Simulation summary

compound; space group; functional; volume [Å³ per atom]; observed
Sr7ZnMn16F48; P3; HSE; 15.0; -
NaCuO2; C2/m; r2SCAN+U+rVV10; 10.8; -
ordered In0.5Ga0.5Se; P6_3mc; r2SCAN+rVV10; 27.0; -
GdGa18B5N24; P1; HSEsol; 10.3; -
CsPd9Te4; I4/mcm; r²SCAN; 20.0; -
Cs4Na3CaSbTe3; P2_1/m; r2SCAN+rVV10; 40.3; -
TiGa3; Pm-3m; r²SCAN; 15.4; TiGa3 (I4/mmm): volume 15.75 Å³/atom (diffraction)
Cs2CaF4; I4/mmm; r²SCAN; 21.4; -
TiCoB3; Cmcm; r²SCAN; 8.2; -
AgAl4O7; C2/m; GGA-PBEsol; 10.4; -
CsIr4Ge3; P4/mmm; r2SCAN+rVV10; 21.0; -
Pt2In3; P3m1; r²SCAN; 20.2; -